Calculated properties

## Co5 Hf6 Pt1 (#65)
r²SCAN results
average volume per atom: 16.4 Å3/atom

## Cr1 Ir1 Ni1 W1 (#47)
r²SCAN results
average volume per atom: 13.1 Å3/atom

## Au1 Ga1 Sc1 Zn1 (#216)
r²SCAN results
average volume per atom: 17.0 Å3/atom

## Ge4 Mg1 Sc4 (#62)
r²SCAN results
average volume per atom: 19.2 Å3/atom

## Ba1 Cl9 Cs3 Hg2 (#164)
r2SCAN+rVV10 results
average volume per atom: 33.2 Å3/atom

## Al2 Cu3 Zr3 (#193)
r²SCAN results
average volume per atom: 16.7 Å3/atom

## Ir1 La2 Zn1 (#11)
r²SCAN results
average volume per atom: 25.6 Å3/atom

## Ir1 Sn1 V1 (#216)
r²SCAN results
average volume per atom: 18.4 Å3/atom

## F6 Li1 Na1 Tc1 (#163)
r²SCAN results
average volume per atom: 12.6 Å3/atom

## Fe2 V1 W1 (#123)
r²SCAN results
average volume per atom: 13.1 Å3/atom

## MgMo4Ir5 (P4/mmm)
r²SCAN results
average volume per atom: 14.8 Å3/atom

## h-BN-type zinc oxide
r²SCAN results
average volume per atom: 11.3 Å3/atom
experiment: ZnO (P63mc): volume 11.90 Å³/atom (293 K, diffraction)